Calculated properties

According to r2SCAN meta-GGA, Zn4SSe3 [P-43m] (pressurized to 2 GPa) has a V/N of 21.3 Å3/atom.
At the DFT (PBEsol) level, ZrTi2Ru3 [P4/mmm] shows a V/N of 15.0 Å3/atom.
According to DFT (PBEsol), NbPt3 [Pm-3m] (-0.5% biaxial strain in the (001) plane) has a V/N of 15.4 Å3/atom. As measured, unstrained NbPt3 (P21/m) has a volume of 15.35 Å³/atom (diffraction).
At the r2SCAN meta-GGA level, Ba2OTe [P4/nmm] shows a V/N of 32.3 Å3/atom. Experiment gives it a volume of 31.49 Å³/atom (200 K, diffraction).
According to GAM, AgIn3Sb2Te2 [P-4m2] has a V/N of 38.2 Å3/atom.
At the WC level, Ca2Pd3Si [R-3m] shows a V/N of 17.8 Å3/atom.
According to DFT (PBEsol), LaNiBN [P4/nmm] has a V/N of 12.6 Å3/atom. When LaNiBN (P4/nmm) is measured, the volume is 13.29 Å³/atom (diffraction).
At the r2SCAN+D3(BJ) level, ThNBr [P4/nmm] shows a V/N of 21.3 Å3/atom.
At the DFT (PBEsol) level, Mg2SnGeN4 [Pmn2_1] (-1% strain applied along the [100] axis) shows a V/N of 12.7 Å3/atom.
At the r2SCAN+SOC level, HfNiP [P-6m2] (+2.4% isotropic strain within the (0001) plane) shows a V/N of 14.7 Å3/atom.
At the PET-OMat-S (machine-learned potential) level, GdGa3O6 [R3] (+2.4% strain applied along the [0001] axis) shows a V/N of 11.4 Å3/atom.
At the vdW-DF3-opt1 level, copper(I) oxide (Cu2O) [Pn-3m] shows a V/N of 12.7 Å3/atom. Measurements on it find a volume of 12.96 Å³/atom (diffraction).
At the r2SCAN meta-GGA level, Cs2KInBr4 [P2/m] (pressurized to 6 GPa) shows a V/N of 32.8 Å3/atom.
At the r2SCAN+D3(BJ) level, SbI3Br2Cl6 [P-1] (pressurized to 3 GPa) shows a V/N of 27.8 Å3/atom.
At the HSE06 hybrid DFT level, CsNa2Bi [Pmmn] shows a V/N of 41.4 Å3/atom.
At the DFT (PBEsol) level, Be2SeTe [I-42d] shows a V/N of 19.4 Å3/atom.
According to DFT (PBEsol), hexagonal cadmium selenide has a V/N of 28.1 Å3/atom. In the lab, it shows a volume of 28.05 Å³/atom (diffraction).
According to rev-vdW-DF2, r-boron nitride [R3m] (-1.5% isotropic strain within the (0001) plane) has a V/N of 8.6 Å3/atom. Measurements on unstrained BN (F-43m) find a volume of 5.91 Å³/atom (diffraction).
At the BEEF-vdW level, TaNbMo2 [C2/m] shows a V/N of 16.9 Å3/atom.
At the HSE06 hybrid DFT level, strontium molybdate (SrMoO4) [P2_1/m] shows a V/N of 15.6 Å3/atom. When SrMoO4 (I41/a) is measured, the volume is 14.55 Å³/atom (diffraction).
At the OFR2 level, Zn2Si [Fm-3m] (-1% isotropic strain within the (001) plane) shows a V/N of 16.3 Å3/atom.
At the HSE06 hybrid DFT level, Ta2WCN2 [Pm] shows a V/N of 11.2 Å3/atom.
At the HSE03 level, Fe3GaSi2 [P6/mmm] (-1.6% isotropic strain within the (0001) plane) shows a V/N of 13.7 Å3/atom.
At the DFT (PBEsol) level, PdBi2 [Cmce] shows a V/N of 25.0 Å3/atom. Measurements on PdBi2 (I4/mmm) find a volume of 24.46 Å³/atom (diffraction).
At the DFT-LDA level, molybdenum mononitride (MoN) [P6_3/mmc] shows a V/N of 9.7 Å3/atom. As measured, MoN (P63mc) has a volume of 10.01 Å³/atom (diffraction).
At the r2SCAN meta-GGA level, Sn2GeSi [P-4m2] (at 8 GPa) shows a V/N of 25.1 Å3/atom.
According to DFT (PBEsol), CaScAu2Ga2 [P-3m1] (pressurized to 8 GPa) has a V/N of 17.9 Å3/atom.
At the SevenNet-0 (machine-learned potential) level, Rb4TeSe [P4/mmm] shows a V/N of 48.8 Å3/atom.
At the SevenNet-l3i5 (machine-learned potential) level, Sr2AgMg [Amm2] shows a V/N of 35.0 Å3/atom.
At the DFT (PBEsol) level, CaPbScIn [F-43m] shows a V/N of 25.3 Å3/atom.
At the DFT (PBEsol) level, Cd4SSeTe2 [P-42m] shows a V/N of 30.1 Å3/atom.
At the SevenNet-0 (machine-learned potential) level, MgCd3In2Bi2 [Fmmm] (remark: doubtful: it relaxed to a cell whose proportions differ from the given one's by over 8%) shows a V/N of 27.2 Å3/atom.